Computed values

1. CrMnO₆Rh₂ in #1: r2SCAN+U computed band gap 0.44 eV
2. AlCuTe₂ in #115: hybrid DFT (HSE06) computed band gap 1.66 eV [lab value: AlCuTe2 (I-42d): band gap = 2.06 eV]
3. Ca₂I₂O₇ in #12: hybrid DFT (HSE06) computed band gap 4.08 eV
4. AlF3 in Pm-3m: DFT (r2SCAN) computed band gap 8.66 eV [lab value: AlF3 (R-3c): band gap = 11.0 eV (approximate value)]
5. BrO₂RaTl in #99: hybrid DFT (HSE06) computed band gap 0.00 eV
6. As₂CsPtRb in #63: DFT (r2SCAN) computed band gap 0.94 eV
7. Cs2CeCl6 in I4/m: DFT (PBE) computed band gap 1.77 eV
8. MoNRe in #187: DFT (r2SCAN) computed band gap 0.00 eV